Simulation summary

[r2SCAN+rVV10] ZnSn3O4 (P4mm), at 6 GPa: unit cell dimension a = 3.764 Å, unit-cell edge length c = 8.402 Å, crystallographic density D_x = 6.771 g/cm^3, ⟨d_NN⟩ = 2.106 Å, min. Sn–1NN distance = 2.175 Å, longest Sn bond length in the first coordination shell = 2.219 Å
[DFT-PBEsol] Ga6ZnSiN8 (Pm), under 12 GPa pressure: unit cell dimension a = 5.402 Å, b = 3.081 Å, unit-cell edge length c = 10.10 Å, crystallographic density D_x = 6.163 g/cm^3, ⟨d_NN⟩ = 1.852 Å, min. N–1NN distance = 1.699 Å
[DFT-PBE] AlNi6Ru (P4/mmm): unit cell dimension a = 5.064 Å, unit-cell edge length c = 3.610 Å, crystallographic density D_x = 8.613 g/cm^3, ⟨d_NN⟩ = 2.531 Å, min. Ni–1NN distance = 2.530 Å, longest Ni bond length in the first coordination shell = 2.543 Å
[DFT-PBEsol] Pd3NiGe4 (Pm), at 10 GPa: unit cell dimension a = 5.528 Å, b = 3.470 Å, unit-cell edge length c = 5.974 Å, crystallographic density D_x = 9.688 g/cm^3, ⟨d_NN⟩ = 2.402 Å, min. Ge–1NN distance = 2.374 Å
[DFT-PBE] AgScC2 (P4/nmm), under 4 GPa pressure: unit cell dimension a = 3.581 Å, unit-cell edge length c = 7.855 Å, crystallographic density D_x = 5.832 g/cm^3, ⟨d_NN⟩ = 1.799 Å, min. Ag–1NN distance = 2.396 Å, longest Ag bond length in the first coordination shell = 2.532 Å
[DFT-PBEsol] LaSmSb2Te2 (P4mm): unit cell dimension a = 4.341 Å, unit-cell edge length c = 9.301 Å, crystallographic density D_x = 7.467 g/cm^3, ⟨d_NN⟩ = 3.140 Å, min. La–1NN distance = 3.189 Å, longest La bond length in the first coordination shell = 3.402 Å
[PBE+D3(BJ)] SnHfSe2Te2 (P-6m2), under 3 GPa pressure: unit cell dimension a = 3.757 Å, unit-cell edge length c = 12.29 Å, crystallographic density D_x = 7.853 g/cm^3, ⟨d_NN⟩ = 2.812 Å, mean bond length between the Hf site and its 6 nearest neighbours = 2.847 Å
[DFT-PBEsol] Ni2Pt2GeSi3 (Pm), uniaxial [010] strain of +1.5%: unit cell dimension a = 5.359 Å, b = 3.527 Å, unit-cell edge length c = 5.809 Å, crystallographic density D_x = 10.05 g/cm^3, ⟨d_NN⟩ = 2.328 Å, min. Ge–1NN distance = 2.347 Å
[rev-vdW-DF2] InB5As6 (Amm2), under 1.5 GPa pressure: unit cell dimension a = 6.914 Å, b = 3.473 Å, unit-cell edge length c = 18.84 Å, crystallographic density D_x = 4.539 g/cm^3, ⟨d_NN⟩ = 2.000 Å, min. As–1NN distance = 1.865 Å
[DFT-PBE] Zn2HgCdS4 (P3m1): unit cell dimension a = 4.015 Å, unit-cell edge length c = 13.33 Å, crystallographic density D_x = 5.105 g/cm^3, ⟨d_NN⟩ = 2.434 Å, min. Cd–1NN distance = 2.525 Å, longest Cd bond length in the first coordination shell = 2.546 Å
[DFT-PBE] rutile FeF2 (P4_2/mnm), uniaxial [001] strain of +1%: unit cell dimension a = 4.706 Å, unit-cell edge length c = 3.382 Å, crystallographic density D_x = 4.160 g/cm^3, ⟨d_NN⟩ = 1.993 Å, min. Fe–1NN distance = 1.993 Å, longest Fe bond length in the first coordination shell = 2.154 Å; vs experiment: unstrained FeF2 (rutile, P42/mnm): density = 4.28 g/cm³; unstrained FeF2 (tP6, P42/mnm): a = 4.7 Å
[DFT-PBE] GdCuSn (P63mc): unit cell dimension a = 4.574 Å, unit-cell edge length c = 7.395 Å, crystallographic density D_x = 8.415 g/cm^3, ⟨d_NN⟩ = 2.801 Å, min. Cu–1NN distance = 2.714 Å, longest Cu bond length in the first coordination shell = 3.072 Å; vs experiment: a = 4.534 Å (single crystal, single-crystal X-ray diffraction)
[DFT-PBE] BaSnO2S (P4/mmm): unit cell dimension a = 4.274 Å, unit-cell edge length c = 5.062 Å, crystallographic density D_x = 5.748 g/cm^3, ⟨d_NN⟩ = 2.393 Å
[DFT-PBE] VTiC2 (R-3m): unit cell dimension a = 2.996 Å, unit-cell edge length c = 14.72 Å, crystallographic density D_x = 5.349 g/cm^3, ⟨d_NN⟩ = 2.108 Å, min. Ti–1NN distance = 2.147 Å, longest Ti bond length in the first coordination shell = 2.147 Å
[DFT-PBE] Co4Sc3Ge4 (Immm): unit cell dimension a = 3.869 Å, b = 6.661 Å, unit-cell edge length c = 12.84 Å
[DFT-r2SCAN] Ca2Si (Fm-3m): unit cell dimension a = 7.167 Å, crystallographic density D_x = 1.953 g/cm^3, ⟨d_NN⟩ = 3.104 Å; vs experiment: Ca2Si (Pnma): density = 2.12 g/cm³ (X-ray density)